Computed values

| formula | space group | case | method | remark | result | measured |
|---|---|---|---|---|---|---|
| hexagonal La2O2S | P-3m1 | +1.5% isotropic strain within the (0001) plane | RPBE | - | volume 20.9 Å³ per atom | unstrained La2O2S (P-3m1): volume 19.70 Å³/atom (diffraction) |
| monoclinic TaPtS4 | P2/m | - | PBE+D3(BJ) | - | density of states within about 0.2 eV of the Fermi level 0.588 states/eV per atom | - |
| TaMoTe4 | P-6m2 | - | DFT (LDA) | - | density of states within about 0.2 eV of the Fermi level 0.562 states/eV per atom | - |
| cubic Pt2ZnSn | F-43m | under 4 GPa | DFT-PBEsol | without LO-TO splitting | highest zone-center phonon 170 cm⁻¹ | - |
| rutile GeO2 | P42/mnm | -1% biaxial strain in the (100) plane | DFT-r2SCAN | - | electron effective mass 0.27 electron masses | - |
| trigonal Cd3Zn5S8 | P3m1 | - | DFT-r2SCAN | - | lattice constant a 3.919 Å; lattice constant c 26.06 Å; density 4.411 g/cm³; mean distance to the nearest neighbour 2.386 Å; shortest distance from Zn to its first shell of neighbours 2.324 Å; longest distance from Zn to its first shell of neighbours 2.380 Å | - |
| orthorhombic BC2N | P222_1 | -1.6% isotropic strain within the (010) plane | DFT-PBEsol | - | volume 5.7 Å³ per atom | - |
| hexagonal MgCo6Ge6 | P6/mmm | - | DFT-PBE | - | lattice constant a 5.067 Å; lattice constant c 7.714 Å; density 7.879 g/cm³; mean distance to the nearest neighbour 2.448 Å; shortest distance from Co to its first shell of neighbours 2.420 Å; longest distance from Co to its first shell of neighbours 2.622 Å | a = 5.071, c = 7.745 Å (diffraction) |
| NiCoS2 | P-3m1 | - | LAK | doubtful: it includes the strain energy of another functional's geometry | formation energy -0.24 eV per atom | - |
| tetragonal CaTi2Pb2 | P4/nmm | - | MACE-MPA-0 (machine-learned potential) | doubtful: it relaxed to a cell whose proportions differ from the given one's by over 8% | formation energy 0.13 eV per atom | - |
| monoclinic Ga6SbPSe4 | C2/m | - | PET-MAD-S 1.6 (machine-learned potential) | - | shear modulus (Hill average) 26.94 GPa; Young's modulus (Hill average) 70.04 GPa; Poisson's ratio (Hill average) 0.300; longitudinal speed of sound in a polycrystal 3.941 km/s; transverse speed of sound in a polycrystal 2.108 km/s; elastic Debye temperature 257.2 K | - |
| trigonal GeSi3 | P3m1 | - | DFT-r2SCAN | - | lowest optical phonon at the zone centre (negative if imaginary) 93.08 cm⁻¹ | - |
| monoclinic ScAl2N3 | Cm | - | DFT-PBE | - | density 3.279 g/cm³; mean distance to the nearest neighbour 1.930 Å; lattice constant a 11.76 Å; lattice constant b 3.260 Å; lattice constant c 7.654 Å; β of the conventional cell 103.3 ° | - |
| monoclinic WTi3O8 | C2/m | +0.75% isotropic strain within the (010) plane | DFT (LDA) | doubtful | energy relative to the unstrained cell 1.500 meV/atom; mean in-plane stress, positive in tension 3.133 GPa | - |
| Al3As2Sb | I-4m2 | +1% biaxial strain in the (001) plane | DFT-PBE | - | energy relative to the unstrained cell 1.497 meV/atom; mean in-plane stress, positive in tension 0.924 GPa | - |
| In4GaAlN6 | Cm | - | HSE06@PBE | - | theoretical smallest direct gap 1.357 eV | - |
| orthorhombic PtGe2 | Pnnm | - | DFT-r2SCAN | - | formation energy -0.33 eV per atom | - |
| Ti2TaVSe8 | Cmm2 | - | DFT-PBEsol | - | density of states within about 0.4 eV of the Fermi level 0.511 states/eV per atom; spin polarisation near the Fermi level 34.22 % | - |
| LiVTaO4 | P4322 | - | PBE+U | - | formation energy -2.80 eV per atom | - |
| tetragonal LuNbO4 | I4_1/amd | - | DFT-PBEsol | without LO-TO splitting | highest zone-center phonon 915 cm⁻¹ | - |
| monoclinic SnGa4Se7 | Pc | +1% strain along [001], no Poisson relaxation | HSE06@PBE | - | theoretical smallest direct gap 2.580 eV | unstrained SnGa4Se7 (Pc): band gap 2.55 eV |
| fcc Y | - | - | DFT-PBEsol | - | volume 30.7 Å³ per atom | Y (P63/mmc): volume 33.79 Å³/atom (diffraction) |
| tetragonal RbLiSr2Cl6 | P4/mmm | under 3 GPa | RPBE | - | theoretical smallest direct gap 4.499 eV | - |
| tetragonal Li2NaGa2 | I4/mmm | - | DFT-PBEsol | - | density 2.834 g/cm³; mean distance to the nearest neighbour 2.637 Å; lattice constant c 8.670 Å; mean distance from the Na site to its 18 nearest neighbours 3.424 Å | - |